We ran PET-MAD-S 1.6 (machine-learned potential) on Ba3Pd7In2 (C2/m, monoclinic) and found that its volume per atom is 21.9 A^3/atom.

When Li2Pb2S3 (C2/m, monoclinic) is calculated with DFT (PBEsol), the transverse elastic wave velocity in the polycrystal is 1.820 km s⁻¹ and the Debye temperature Θ_D from the average sound velocity is 213.8 K.

When the Zn_Al defect in Pd2Au2Al (I4/mmm, tetragonal) (1-in-5 replacement) is calculated with DFT (r2SCAN), the DOS within ~0.4 eV of E_F is 0.273 states/eV per atom.

When the Al_Zn defect in LaIrZn (P31m, trigonal) (1-in-9 replacement) is calculated with vdW-DF (remark: doubtful: it includes the strain energy of another functional's geometry), the energy of substitution is -0.62 eV.

When SrAgSbSe3 (P21/m) is calculated with DFT (r2SCAN), the transverse elastic wave velocity in the polycrystal is 1.782 km s⁻¹ and the Debye temperature Θ_D from the average sound velocity is 197.9 K.

We ran DFT (r2SCAN) on the Y4ScS4 (100) surface (I4/m, tetragonal) (8.4-Å-thick slab) and found that its nearest-neighbor distance averaged over all atoms is 2.608 angstrom, its film thickness (nucleus to nucleus) is 8.002 angstrom and its shortest interatomic contact is 2.445 angstrom.

When Cl substituting for S in MgHgS2 (I-42d) (1 in 16) is calculated with DFT (r2SCAN), the lattice constant a is 5.822 angstrom, the unit cell dimension c is 11.69 angstrom, the average bond length at the dopant site (4 nearest neighbors) is 2.821 angstrom and the lattice volume change on a per-atom basis is 2.171 %.

When the neutral V_Ag defect (site 5 of 7) in Au3Ag7In2 (P3m1, trigonal) (48-atom supercell, elemental reference states) is calculated with DFT (r2SCAN), the E_f is 0.75 eV.

We ran PET-OMat-S (machine-learned potential) on a neutral Se-on-S antisite (site 2 of 5) in TaW3S5Se3 (P1) (24-atom cell, from the pure elements) (remark: doubtful: it includes the strain energy of another functional's geometry) and found that its E_f is 0.56 eV.

We ran DFT (PBEsol) on a sheet of SnSe (P21/m) (2 layers) (remark: doubtful: the cells may differ in a second way, such as a distortion that only some of them made, so their differences needn't come from the stated change) and found that its ionization potential is 4.49 eV. Experimentally, SnSe (orthorhombic (GeS-type, Pnma)) has an ionisation energy of 4.92 eV ((100) face, XPS secondary cut-off).

We ran DFT (r2SCAN) on the Si_Al defect in FeCu2Al4 (I4/mmm, tetragonal) (1-in-20 replacement) and found that its lattice constant a is 4.044 angstrom, its unit cell dimension c is 11.67 angstrom, its average bond length at the dopant site (11 nearest neighbors) is 2.630 angstrom and its lattice volume change on a per-atom basis is -0.569 %.

We ran v2-sregTM on Mg4PtCu (I422, tetragonal) and found that its DOS within ~0.2 eV of E_F is 0.439 states/eV per atom.

When LaPtAuAl5 (Imm2, orthorhombic) is calculated with vdW-DF-cx, the E_form is -0.68 eV per atom.

When the neutral Cu_i defect in Hf3Ta2S5Se5 (P3m1, trigonal) (45-atom host supercell) is calculated with r2SCAN+D3(BJ), the DOS within ~0.4 eV of E_F is 0.354 states/eV per atom.

When the Ir_Pd defect in Cs2PdSb2 (C2/c, monoclinic) (1-in-6 replacement) is calculated with HSEsol, the calculated largest spacing between adjacent energy levels near the Fermi level is 1.011 eV, the calculated energy separation between the highest filled and lowest empty states is 1.011 eV, the total spin magnetic moment of the cell is 1 Bohr magnetons and the largest single-site spin moment (m_max) is 0.684 Bohr magnetons.

When the HfGe (110) surface (Cmcm, orthorhombic) (10.4-Å-thick slab) is calculated with MS-PBEl, the DOS within ~0.2 eV of E_F is 0.541 states/eV per atom.

We ran BEEF-vdW on a (0001) surface slab of vanadium metal (with a thickness of about 11 Å) and found that its DOS within ~0.2 eV of E_F is 1.548 states/eV per atom.

When BaSr2TaN3 (Amm2, orthorhombic) is calculated with PET-MAD-S 1.6+D3(BJ) (machine-learned potential), the E_form is -1.11 eV per atom.

We ran PBEsol+DMFT on a (0001) film of NbCo3 (about 14 Å thick) and found that its maximum long-time d-shell magnetic moment in the paramagnetic phase is 0.547 Bohr magnetons, its largest instantaneous d-shell magnetic moment is 1.766 Bohr magnetons and its quasiparticle mass enhancement factor m*/m_b is 1.697.

We ran LDA+U on the Co_Ti defect in tetragonal strontium titanium oxide (1-in-8 replacement) (remark: doubtful: the moment doesn't fit the electron count, so bands are partly filled on this k-mesh) and found that its calculated largest spacing between adjacent energy levels near the Fermi level is 1.058 eV and its calculated energy separation between the highest filled and lowest empty states is 0.000 eV. When undoped SrTiO3 (perovskite, I4/mcm) is measured, the band gap is 3.22 eV (single crystal, 8 K, photoluminescence).

We ran DFT (r2SCAN) on the Mg4NbPd5 (101) surface (P4/mmm, tetragonal) (8.7-Å-thick slab) and found that its DOS within ~0.2 eV of E_F is 0.486 states/eV per atom.

When Sc2TaNbGe2 (P-4m2) is calculated with DFT (r2SCAN), the volume per atom is 19.0 A^3/atom.

When the Cd_Zn defect (site 2 of 2) in Zr4NiZn3 (P4/mmm, tetragonal) (1-in-12 replacement) is calculated with DFT (PBEsol), the energy of substitution is 0.58 eV.

We ran DFT (PBEsol) on Ti4PtZn (P4/mmm, tetragonal) and found that its bulk modulus B_0 is 144 GPa.